| crystal | symmetry | system | experiment | functional | remark | result |
|---|---|---|---|---|---|---|
| AgCo4Nb | F-43m | - | - | LDA | - | incompressibility 244 GPa |
| Cr2Ta2C3 | C2/m | (001) surface, 9.7 Å film | - | HSE06 | - | density of states N(E) averaged over approximately E_F ± 0.2 eV 0.269 states/eV per atom; spin polarization ratio near the Fermi energy 7.77 %; largest local magnetic moment (spin contribution) 2.280 Bohr magnetons |
| cubic BaFeO3 | - | - | - | HSE12s | - | largest local magnetic moment (spin contribution) 3.982 Bohr magnetons |
| B4Ca2CoRu3 | P-4m2 | palladium substitutional on ruthenium (PdRu) (site 3 of 3), on 1 of 12 sublattice sites | - | GGA-PBEsol | - | density of states N(E) averaged over approximately E_F ± 0.4 eV 0.444 states/eV per atom |
| Co3FeGa4 | P4/mmm | aluminum substitutional on gallium (AlGa) (next to 4 Co and 4 Fe), with 25% aluminum | - | GGA-PBEsol | - | density of states N(E) averaged over approximately E_F ± 0.4 eV 0.665 states/eV per atom; spin polarization ratio near the Fermi energy -12.48 %; net spin magnetisation per cell 0.242 Bohr magnetons; largest local magnetic moment (spin contribution) 0.294 Bohr magnetons |
| La5SnTe4 | I4/m | (110) surface, 14.4 Å film | - | r²SCAN | - | calculated energy band gap 0.0 eV |
| Hf2S6V | R-3 | two-dimensional structure, 2 ML | - | HSE06+D3(BJ) | doubtful | electron affinity χ 6.0 eV |
| MgMnAu2 | Fm-3m | - | - | r²SCAN+rVV10 | - | magnetic moment per atom 1.1 μB per atom |
| AgMg2Y | F-43m | (110) slab, thickness t = 12.4 Å | - | HSEsol+SOC | - | calculated energy band gap 0.0 eV |
| TiNbO4 | Cm | - | - | HSE06 | doubtful: the result may have an error that comes from the set-up or the analysis | density of states N(E) averaged over approximately E_F ± 0.4 eV 0.262 states/eV per atom |
| HgTl2SnI4 | C2/m | neutral I interstitial, 24-atom cell, from the pure elements | - | MACE-MPA-0+D3(BJ) (machine-learned potential) | - | formation enthalpy -0.3 eV |
| HfMgO7Ti2 | C2 | neutral missing oxygen atom (VO) (site 2 of 4), 33-atom cell, chemical potentials of the pure elements | - | HSE06 | - | formation enthalpy 6.2 eV |
| CaCuSb | P63/mmc | - | volume = 23.29 Å³/atom (diffraction) | GAM | - | cell volume per atom 24 Å^3/atom |
| Sc4RuZnGa2 | R-3m | - | - | r²SCAN+D3(BJ)-ATM | - | density of states N(E) averaged over approximately E_F ± 0.4 eV 0.434 states/eV per atom |
| Hf2TiTaN | P4/mmm | neutral Ta-on-Ti antisite, 30-atom cell, from the pure elements | - | vdW-DF3-opt1 | doubtful: it includes the strain energy of another functional's geometry | formation enthalpy 0.5 eV |
| MoV5 | C2/m | (110) slab, thickness t = 11.0 Å | - | v2-sregTM | - | density of states N(E) averaged over approximately E_F ± 0.2 eV 1.506 states/eV per atom |